At the DFT (PBEsol) level, CaGe$_4$O$_9$ (#5) shows a static k value of 14.

According to DFT-LDA, ZrGe$_2$O$_6$ (#162) ([11-20]–[0001] shear strain: +4.5%) has an average electronic part of the relative permittivity of 4.613 and a polarization-averaged long-wavelength refractive index of 2.148.

At the DFT (PBEsol) level, ZrGeO$_4$ (#12) shows a min. optical phonon freq. at Γ (imag. as negative) of 86.61 cm⁻¹, an average electronic part of the relative permittivity of 4.125 and a polarization-averaged long-wavelength refractive index of 2.031.

At the PET-OMat-S (machine-learned potential) level, Sc3IrRuTl (I4/mmm) shows an isotropic aggregate V$_S$ of 2.274 km/s and a Debye temperature derived from elastic moduli of 283.1 K.

At the DFT (PBEsol) level, KTl$_2$NbSe$_4$ (#121) shows a static k value of 17.

According to r2SCAN meta-GGA, MgHgSe$_2$ (#123) has a volume of 22 Å³ per atom.

At the GW (G₀W₀@r2SCAN) level, Ca$_2$PtSe (#166) shows a computed minimum vertical band gap of 1.577 eV.

At the rVV10 level, LiSeS7 (Cm) (remark: without LO-TO splitting) shows a highest-frequency Γ mode without LO–TO splitting of 652 cm⁻¹.

At the HSE06 hybrid DFT level, Sr$_2$CrNbO$_6$ (#12) (P = 2 GPa) (remark: not the ground state) shows a min. optical phonon freq. at Γ (imag. as negative) of 33.76 cm⁻¹.

According to rVV10, 1T-PdSe$_2$ (P = 2 GPa) (remark: without LO-TO splitting) has a highest-frequency Γ mode without LO–TO splitting of 212 cm⁻¹. Experiment gives PdSe2 (orthorhombic puckered pentagonal layered, Pbca) at ambient pressure a highest zone-centre phonon of 271.5 cm⁻¹ (300 K, Raman).

According to r2SCAN+D3(BJ), HfVSe4 (P2/m) has a net magnetization of 0.2 μ_B/atom.

At the HSE06 hybrid DFT level, Al$_5$AsSb$_4$ (#160) (P = 3 GPa) shows a computed minimum vertical band gap of 1.230 eV.